DFT results

Formula & Space group & System & Method & Remark & Result & lab value \\
\hline
BeMnO$_4$Zn$_2$ & I$\bar{4}$2m & -2.4% axial strain along [110] at fixed cross-section & HSE06 hybrid DFT & - & largest local magnetic moment (spin contribution) 4.227 μB; E$_{strain}$ 4.849 meV per atom; axial stress under uniaxial loading (tensile positive) -6.109 GPa & - \\
La2FeZnO6 & R-3 & at 5 GPa & HSE06 hybrid DFT & - & largest local magnetic moment (spin contribution) 1.874 μB & - \\
A-gadolinium sesquioxide & - & +2.25% [1$\bar{1}$00]/[0001] shear strain & HSE06 hybrid DFT & - & largest local magnetic moment (spin contribution) 6.921 μB; E$_{strain}$ 1.774 meV per atom; shear stress σ$_s$ 1.781 GPa & - \\
Bi$_2$CaMn$_2$ & I4/mmm & under an applied pressure of 0.5 GPa & r2SCAN meta-GGA & - & largest local magnetic moment (spin contribution) 4.299 μB & Bi2CaMn2 (trigonal CaAl2Si2-type, P-3m1) at ambient pressure: ordered moment = 3.85 μB (for Mn, neutron diffraction) \\
CrF$_6$Hg & R$\bar{3}$ & - & r²SCAN+rVV10 & - & largest local magnetic moment (spin contribution) 1.718 μB & - \\
BaCu$_3$O$_4$ & Cmmm & - & HSE06 hybrid DFT & doubtful & largest local magnetic moment (spin contribution) 0.647 μB & - \\
ordered FrMnBr$_{0.5}$Cl$_{2.5}$ & Amm2 & - & DFT (PBEsol) & not the ground state & largest local magnetic moment (spin contribution) 4.419 μB & - \\
Co2CrS4 & P-42m & - & N12-SX & - & largest local magnetic moment (spin contribution) 1.840 μB & - \\